Sc2CuO4 (R3m); DFT (PBEsol); calculated bandgap: 0.00 eV
CaPbSn2O6 (P4/mmm), external pressure of 5 GPa; DFT (PBEsol); lattice constant a: 4.008 Å; c-axis lattice parameter: 8.018 Å; theoretical density: 7.488 g/cc; mean NN distance: 2.162 Å; shortest Ca nearest-neighbour distance: 2.783 Å; longest center-to-vertex distance in the Ca coordination polyhedron: 2.834 Å
PdCd3 (Pm-3m), under uniaxial strain of +3% in the [001] direction, other dimensions fixed; PET-OMAD-S (machine-learned potential); lowest Γ-point phonon frequency excluding acoustic modes (imaginary reported as negative): 83.82 cm^-1
Fe3GaC (Pm-3m); PET-OMat-S (machine-learned potential); mean atomic volume: 10.5 Å3/atom
VSe2 (vanadium diselenide) (P-3m1), constrained to the SnSe2 lattice; PBE+D3(BJ); average DOS within approximately ±0.2 eV of the Fermi level: 1.191 states/eV per atom; spin polarisation of the electronic states near the Fermi level: 83.10 %; highest spin magnetic moment among all atomic sites: 1.467 Bohr magnetons
ordered Ge0.125Si0.875 (P-43m), +1% strain applied along the [111] axis; GLLB-SC; calculated bandgap: 0.72 eV
rutile-type zirconia (P4_2/mnm); DFT (PBEsol); mean atomic volume: 12.7 Å3/atom [expt.: ZrO2 (P21/c): volume = 11.74 Å³/atom (diffraction)]
CoSe (cobalt(II) selenide) (P6_3/mmc), external pressure of 2 GPa; vdW-DF-C09; lowest Γ-point phonon frequency excluding acoustic modes (imaginary reported as negative): 101.3 cm^-1
TiSiO4 (titanium orthosilicate) (I-4); DFT (PBE); bulk elastic modulus: 91 GPa
β-quartz silica, +0.5% strain applied along the [1-100] axis; r2SCAN meta-GGA; mean transverse normal strain: -0.163 %
3R-MoSSe, +1% (0001) biaxial strain; PBE+D3(BJ); conduction-band effective mass: 0.61 m_e
body-centered cubic lithium; DFT (PBE); theoretical density: 0.567 g/cc; mean NN distance: 2.977 Å; lattice constant a: 3.438 Å; ⟨d_NN⟩ (Li site, 8-fold coordination): 2.977 Å [expt.: density = 0.53 g/cm³, a = 3.5 Å (bcc, 298 K)]
Rh2NiCu (Cm), +0.75% strain applied along the [100] axis; PET-OMat-S (machine-learned potential); energy difference ΔE with respect to the unstrained lattice: 0.343 meV/atom; uniaxial stress (+ tensile, − compressive): 1.147 GPa
Na2FeO3 (Cmc2_1), -0.5% (001) biaxial strain; LDA+U; mean atomic volume: 13.3 Å3/atom
ScBi2RuO6 (R3); DFT (PBEsol) (remark: doubtful: it includes the strain energy of another functional's geometry); formation energy per atom: -1.66 eV/atom
wurtzite indium nitride (P6_3mc), +1.5% (0001) biaxial strain; GFN1-xTB (tight binding); energy difference ΔE with respect to the unstrained lattice: 3.198 meV/atom; direction-averaged in-plane stress σ_ip (positive for tension): 1.938 GPa
Sn6S (P-31c), +1% (0001) biaxial strain; vdW-DF; average DOS within approximately ±0.4 eV of the Fermi level: 0.509 states/eV per atom
La2TiFeO6 (P4/mmm); DFT (PBEsol); net magnetization: 0.14 μB per atom
VFeNiSi (I-4m2), external pressure of 4 GPa; DFT (PBE); lattice constant a: 4.059 Å; c-axis lattice parameter: 5.479 Å; theoretical density: 7.121 g/cc; mean NN distance: 2.449 Å; shortest V nearest-neighbour distance: 2.449 Å; longest center-to-vertex distance in the V coordination polyhedron: 2.870 Å
VSnS4 (P3m1), (0001) in-plane biaxial strain of -2.25%, no out-of-plane cell relaxation; DFT (PBEsol); net magnetization: 0.17 μB per atom
InH2F (P4/mmm); DFT (PBEsol); formation energy per atom: -0.62 eV/atom
PtAgCu2 (R-3m), under uniaxial strain of +1.6% in the [0001] direction, other dimensions fixed; vdW-DF-C09; average DOS within approximately ±0.2 eV of the Fermi level: 0.369 states/eV per atom
BaCrNO5 (Cm); PBE+U; highest spin magnetic moment among all atomic sites: 2.970 Bohr magnetons
ordered CdSe0.5Te0.5 (P4/mmm); DFT-LDA; average DOS within approximately ±0.2 eV of the Fermi level: 0.433 states/eV per atom; ⟨v_F⟩: 4.686 10⁵ m/s
monoclinic Ba2BiTaO6; DFT (PBEsol); relative total energy (R-3 phase taken as zero): -0.61 meV/atom
ScTi6Nb (P-6m2); PET-OMAD-S (machine-learned potential); formation energy per atom: 0.07 eV/atom
ordered WSe1.5S0.5 (Cm); DFT-LDA; mean atomic volume: 18.9 Å3/atom
Cd4ZnHgTe6 (Pm), +1.5% uniaxial strain along [010]; Stillinger-Weber (force field); mean atomic volume: 33.1 Å3/atom
ordered Ge0.5Si0.5O2 (Cmmm), +1.5% (001) biaxial strain; PET-OMAD-S+D3(BJ) (machine-learned potential); mean atomic volume: 8.7 Å3/atom
ordered Sn2Ge0.5Si0.5O4 (P3m1); MACE-MPA-0 (machine-learned potential); formation energy per atom: -1.59 eV/atom
ordered WS1.5Se0.5 (P2_1/m); r²SCAN+rVV10 (remark: doubtful: it includes the strain energy of another functional's geometry); formation energy per atom: -0.87 eV/atom
NaEuSn (P6_3mc); PBE+U; lattice constant a: 10.74 Å; c-axis lattice parameter: 7.684 Å